Computed values

Zr6Zn2AlIn3 (I4mm, no. 107) was studied in DFT-PBEsol, where its cell volume per atom equals 19.7 A^3/atom.
Cu3In (I4/mmm, no. 139) was studied in DFT-HSE06, where its cell volume per atom equals 14.3 A^3/atom.
Nb2Fe (I4/mcm, no. 140) was studied in MACE-MPA-0 (machine-learned potential), where its cell volume per atom equals 15.8 A^3/atom.
Within DFT (LDA), Si3Ge2Sn (I-4m2) (-3.6% uniaxial strain along [001]) is found to have a cell volume per atom of 22.5 A^3/atom.
wurtzite InN (P63mc) (-2.4% uniaxial strain along [11-20]) was studied in AM05, where its cell volume per atom equals 15.6 A^3/atom. When unstrained InN (P63mc) is measured, the volume is 15.39 Å³/atom (diffraction).
TiNi3Al2 (P4/mmm) was studied in PET-OMat-S (machine-learned potential), where its cell volume per atom equals 12.5 A^3/atom.
Within PET-MAD-S 1.6 (machine-learned potential), half-Heusler LiAlSn (F-43m, no. 216) is found to have a cell volume per atom of 22.0 A^3/atom.
Within DFT (LDA), 1T-zirconium ditelluride is found to have a cell volume per atom of 28.5 A^3/atom.
Nb6SbAl (Pm-3, no. 200) was studied in DFT-PBEsol, where its cell volume per atom equals 17.5 A^3/atom.
Within DFT-HSE06, Mn3GaC (Pm-3m, no. 221) is found to have a cell volume per atom of 14.3 A^3/atom. Measurements on it find a volume of 11.83 Å³/atom (diffraction).
CdGa4Bi4O (R3m) was studied in DFT-r2SCAN, where its cell volume per atom equals 28.8 A^3/atom.
Within CAM-B3LYP, CdAlSbSe (R3m) (-2% biaxial strain in the (0001) plane) is found to have a cell volume per atom of 28.2 A^3/atom.
La2YO3 (P-3m1, no. 164) (+2.4% biaxial strain in the (0001) plane) was studied in DFT (LDA), where its cell volume per atom equals 15.4 A^3/atom.
Sc2PdPtZn (Cm) was studied in DFT-PBEsol, where its cell volume per atom equals 17.6 A^3/atom.
Within PET-OMAD-S (machine-learned potential), stannite Cu2CdSiTe4 is found to have a cell volume per atom of 27.5 A^3/atom.
Within DFT-PBEsol, AlB3P2Sb2 (Cmm2) is found to have a cell volume per atom of 16.7 A^3/atom.
Within r2SCANh, tetragonal lead titanate is found to have a cell volume per atom of 13.0 A^3/atom. In experiments on it, the volume is 12.68 Å³/atom (298 K, diffraction).
Within SevenNet-l3i5 (machine-learned potential), Na2HPS4 (Cm, no. 8) (remark: doubtful: it relaxed to a cell whose proportions differ from the given one's by over 8%) is found to have a cell volume per atom of 24.0 A^3/atom.
Lu2S2BrI (Pmm2, no. 25) was studied in DFT (LDA), where its cell volume per atom equals 28.0 A^3/atom.
Within DFT-HSE06, LaScIn2N4 (Cmmm, no. 65) is found to have a cell volume per atom of 13.6 A^3/atom.
Within DFT-PBEsol, MoFe4 (Fmmm, no. 69) (remark: doubtful: it relaxed to a cell whose proportions differ from the given one's by over 8%) is found to have a cell volume per atom of 11.8 A^3/atom.
IrGa (Pnma, no. 62) was studied in DFT-r2SCAN, where its cell volume per atom equals 14.8 A^3/atom. Experimentally, IrGa (Pm-3m) has a volume of 13.55 Å³/atom (diffraction).
Within DFT (LDA), Sc4SnC2Se (P-6m2, no. 187) is found to have a cell volume per atom of 16.5 A^3/atom.
Within mBEEF, CsRb2KAu2Bi2 (Pm, no. 6) is found to have a cell volume per atom of 41.6 A^3/atom.
Within DFT-PBEsol, MgLaRhGe2 (I-4m2, no. 119) is found to have a cell volume per atom of 19.3 A^3/atom.
Within DFT-PBEsol, WRu (R3) is found to have a cell volume per atom of 14.8 A^3/atom.
mercury sulfide (R3m, no. 160) was studied in PET-OMat-S+D3(BJ) (machine-learned potential), where its cell volume per atom equals 26.0 A^3/atom. As measured, HgS (F-43m) has a volume of 25.05 Å³/atom (diffraction).
MgHg2BeZn2S6 (Cm, no. 8) was studied in r2SCAN+rVV10, where its cell volume per atom equals 20.7 A^3/atom.
Within DFT-PBEsol, BaAs (P-62m) is found to have a cell volume per atom of 34.8 A^3/atom.
Within DFT-HSE06, Ba2Sr2Bi2O (I4/mmm, no. 139) is found to have a cell volume per atom of 35.0 A^3/atom.
PBiO5 (C2/c, no. 15) was studied in DFT-r2SCAN, where its cell volume per atom equals 13.7 A^3/atom.
Within DFT (LDA), Ba2CuAl7 (P-4m2, no. 115) is found to have a cell volume per atom of 21.7 A^3/atom.